DFT results

In4PAs3 (Cm) by PET-MAD-S 1.6 (machine-learned potential) -> volume 28 Å³/atom
WMoN2 (tungsten molybdenum nitride) (P-3m1) by r²SCAN -> volume 10 Å³/atom
Ca2HfZrS6 (calcium hafnium zirconium sulfide) (Pmc2_1) by MACE-MPA-0 (machine-learned potential) -> volume 22 Å³/atom
C5Si3 (P3m1) by SevenNet-0 (machine-learned potential) -> volume 9 Å³/atom
Ti2MnCo (P4/mmm) by MACE-MPA-0 (machine-learned potential) -> volume 13 Å³/atom
TiSnSe4 (titanium tin selenide) (P2/m) by PBE+D3(BJ) -> volume 23 Å³/atom
GeCSi4 (P-1) by PET-OMAD-S (machine-learned potential) -> volume 17 Å³/atom
In2Al5AsSbP5 (Cm) by PBEsol -> volume 23 Å³/atom
Ru2Rh3NiAl6 intermetallic (Pmmm) by r²SCAN -> volume 13 Å³/atom
Sr4Pt3AuAs4 (strontium platinum gold arsenide) (P6_3/mmc) by MACE-MPA-0 (machine-learned potential) -> volume 24 Å³/atom
Mg2H2O3 (P-3m1) by PBE+D3(BJ) -> volume 8 Å³/atom
ferrous iodide (P-3m1) by LDA -> volume 28 Å³/atom
Ir4Pt (I4/m) by PBEsol -> volume 14 Å³/atom
sodium niobium oxide (R3c) by MACE-MPA-0 (machine-learned potential) -> volume 13 Å³/atom; vs experiment: volume = 11.93 Å³/atom (84 K, diffraction)
bismuth pentafluoride (I4/m) by PBE+D3(BJ) (remark: doubtful) -> volume 16 Å³/atom; vs experiment: volume = 15.26 Å³/atom (diffraction)
Ba2SrCaZr4O12 (I4/mmm) by SevenNet-0 (machine-learned potential) -> volume 15 Å³/atom
wurtzite CdTe (P63mc) by Stillinger-Weber (force field) -> volume 34 Å³/atom; vs experiment: CdTe (F-43m): volume = 34.01 Å³/atom (diffraction)
hafnium orthosilicate (P-42_1m) by PET-OMAD-S (machine-learned potential) -> volume 10 Å³/atom; vs experiment: HfSiO4 (I41/amd): volume = 10.73 Å³/atom (diffraction)
Ta2NbC3 (tantalum niobium carbide) (C2/m) by PET-OMat-S (machine-learned potential) -> volume 11 Å³/atom
ZnGeCl6 (C2) by rev-vdW-DF2 -> volume 23 Å³/atom
Pb3Zr2TiO9 (lead zirconium titanium oxide) (P3m1) by PBE+U -> volume 14 Å³/atom
PbSnSe2 (lead tin selenide) (R-3m) by PBE -> volume 29 Å³/atom
indium(I) iodide (Cmcm) by PBEsol -> volume 35 Å³/atom; vs experiment: volume = 37.35 Å³/atom (diffraction)
MgCdZnO3 (magnesium cadmium zinc oxide) (Cmc2_1) by SevenNet-l3i5 (machine-learned potential) -> volume 14 Å³/atom